Computed values

Crystal & Space group & System & Theory & Remark & Result & experimental value \\
\hline
Cu$_3$TaTe$_4$ (copper tantalum telluride) & P$\bar{4}$3m, #215 & - & PET-OMAD-S+D3(BJ) (machine-learned potential) & - & mean atomic volume 23.3 Å³ per atom & - \\
Li2MgPb & Fm-3m & - & MS2 & - & mean atomic volume 19.3 Å³ per atom & volume = 19.49 Å³/atom (diffraction) \\
Sc4InN5 & Immm & +1.5% biaxial strain in the (001) plane & DFT-r2SCAN & - & longest N–neighbour distance in the first coordination sphere 2.334 Å; strain perpendicular to the (001) plane -0.718 % & - \\
GaBP$_2$ & P$\bar{4}$m2, #115 & - & DFT-PBE & - & harmonic average of the effective mass of holes over crystal directions 0.245 m_e; Hill-averaged shear modulus G$_H$ 82.02 GPa; Young's modulus (Voigt–Reuss–Hill average) 196.6 GPa; elastic tensor component C$_{11}$ 222.1 GPa; elastic tensor component C$_{12}$ 30.35 GPa & - \\
PbCd$_5$S$_2$Se$_4$ & Cm, #8 & - & HSE06@PBE & - & calculated minimum vertical band gap 2.180 eV & - \\
Mg5In2 & C2/m & +1% biaxial strain in the (100) plane & DFT-PBEsol & - & a-axis lattice constant 15.68 Å; length of lattice vector b 6.213 Å; c-axis length 7.419 Å; crystallographic density D$_x$ 3.638 g/cc; average nearest-neighbor distance ⟨d$_{NN}$⟩ 2.960 Å; distance from magnesium to the closest atom in its first coordination shell 2.939 Å & - \\
SnCd$_3$Br$_8$ & P$\bar{6}$m2, #187 & - & DFT (LDA) & doubtful & m$_e$* 0.93 m_e & - \\
Sn$_4$PtSe$_{10}$ & P$\bar{3}$m1, #164 & +2% uniaxial deformation along [11$\bar{2}$0] & rev-vdW-DF2 & - & mean density of states in a window of roughly ±0.4 eV centred on E$_F$ 0.179 states/eV per atom; E$_{strain}$ 2.519 meV atom⁻¹; uniaxial tensile stress (negative in compression) 1.611 GPa & - \\